{"formula": "Ta3NbW2Co2", "sg": "Pmm2", "xc": "PBEsol+DMFT", "largest long-lived d-shell local moment in the paramagnetic state [μ_B]": 0.447, "largest instantaneous d-electron local moment [μ_B]": 1.728, "ratio of the quasiparticle effective mass to the band mass": 1.400}
{"formula": "ZnNi5", "sg": "Cmmm", "case": "uniaxial strain ∥ [100]: +3%", "xc": "HSE", "net magnetic moment μ [μB/atom]": 0.57}
{"formula": "CaPtO3", "sg": "P63mc", "xc": "PET-OMAD-S (machine-learned potential)", "remark": "doubtful: the cell is unstable against strain in DFT", "elastic stiffness coefficient c11 [GPa]": 79.48, "elastic stiffness coefficient c12 [GPa]": 8.69, "elastic stiffness coefficient c13 [GPa]": 11.23, "elastic stiffness coefficient c33 [GPa]": 292.6, "elastic stiffness coefficient c44 [GPa]": -36.05}
{"formula": "Mn6CAs2", "sg": "P-31m", "case": "under 10 GPa pressure", "xc": "r²SCAN", "density of states within about 0.2 eV of the Fermi energy [states/eV per atom]": 0.929, "spin polarization near the Fermi level [%]": 15.90, "largest local magnetic moment (spin contribution) [μ_B]": 0.948}
{"formula": "Sc2Te3", "sg": "Fddd", "case": "(100) plane strained biaxially by +0.5%", "xc": "HSE", "volume [Å^3/atom]": 30.3, "experiment": "unstrained Sc2Te3 (Fddd): volume = 29.41 Å³/atom (298 K, diffraction)"}
{"formula": "SnMn4Se2Te3", "sg": "I-4m2", "xc": "HSE", "largest local magnetic moment (spin contribution) [μ_B]": 4.551}
{"formula": "scheelite-type LuVO4", "case": "uniaxial strain ∥ [100]: +0.8%", "xc": "SG4", "computed Eg (direct) [eV]": 2.499, "experiment": "unstrained LuVO4 (I41/amd): band gap = 3.87 eV (luminescence excitation spectra)"}
{"formula": "ZrScTi2V2Ru2", "sg": "P-4m2", "xc": "r²SCAN", "net magnetic moment μ [μB/atom]": 0.00}
{"formula": "HfTaSnS6", "sg": "P3m1", "xc": "LDA", "remark": "doubtful: it includes the strain energy of another functional's geometry", "formation energy from the elements [eV per atom]": -1.10}
{"formula": "C34H44", "sg": "P-1", "xc": "evGW0@r²SCAN", "computed Eg (direct) [eV]": 3.514}
{"formula": "Mn4Pt5Ni", "sg": "P4/mmm", "case": "under 1.5 GPa pressure", "xc": "GGA-PBEsol", "remark": "doubtful", "net magnetic moment μ [μB/atom]": 1.56}
{"formula": "TiReTe4", "sg": "P-3m1", "xc": "rev-vdW-DF2", "density of states within about 0.4 eV of the Fermi energy [states/eV per atom]": 0.701}
{"formula": "FeGaO3", "sg": "P6_3/mmc", "case": "90° spiral spin structure", "xc": "GGA-PBEsol", "average nearest-neighbor distance ⟨dNN⟩ [angstrom]": 1.950}
{"formula": "Na2H4InO4Br", "sg": "P4/nmm", "case": "on the lattice of Na2H4InO4Cl", "xc": "HSE", "computed band gap Eg [eV]": 4.81}
{"formula": "TiTaCo", "sg": "Fmmm", "case": "(010) plane strained biaxially by +1.5%", "xc": "GGA-PBEsol", "density of states within about 0.2 eV of the Fermi energy [states/eV per atom]": 1.153, "total energy per atom referenced to zero strain [meV/atom]": 4.907, "mean in-plane stress σ∥ (positive = tensile) [GPa]": 3.625}
{"formula": "Sc3Tl", "sg": "Pm-3m", "xc": "vdW-DF-cx", "volume [Å^3/atom]": 22.5}
{"formula": "Nb9AsO25", "sg": "P4/n", "case": "uniaxial strain ∥ [110]: -3%", "xc": "HSE", "volume [Å^3/atom]": 13.2}
{"formula": "HgSe", "sg": "R3m", "case": "on the lattice of CdSe", "xc": "B3LYP", "remark": "doubtful: the k-mesh, or the interpolation on it, may be too coarse", "computed band gap Eg [eV]": 0.37, "experiment": "unstrained HgSe (F-43m): band gap = 0.0 eV (zero-gap material)"}
{"formula": "C2N2O6S2", "sg": "C2/c", "case": "under 4.5 GPa pressure", "xc": "r²SCAN+D3(BJ)", "a [angstrom]": 6.390, "unit-cell edge length b [angstrom]": 7.407, "c [angstrom]": 11.02, "crystal density [g cm⁻³]": 2.711, "average nearest-neighbor distance ⟨dNN⟩ [angstrom]": 1.348, "shortest C nearest-neighbour distance [angstrom]": 1.277}
{"formula": "Mn3NbFe2", "sg": "P4/mmm", "xc": "r²SCAN+rVV10", "net magnetic moment μ [μB/atom]": 2.27}
{"formula": "HfRh5", "sg": "Cmmm", "xc": "r²SCAN", "volume [Å^3/atom]": 14.6}
{"formula": "Hf2AlN", "sg": "R3m", "xc": "vdW-DF2", "density of states within about 0.2 eV of the Fermi energy [states/eV per atom]": 0.391, "average vF [10⁵ m/s]": 4.736}
{"formula": "C6H8FNS2", "sg": "P4_1", "xc": "SevenNet-0+D3(BJ) (machine-learned potential)", "formation energy from the elements [eV per atom]": -0.16}
{"formula": "GeSe2", "sg": "Fdd2", "xc": "r²SCAN0", "computed band gap Eg [eV]": 3.44, "experiment": "GeSe2 (P21/c): band gap = 2.74 eV (at an unstated temperature)"}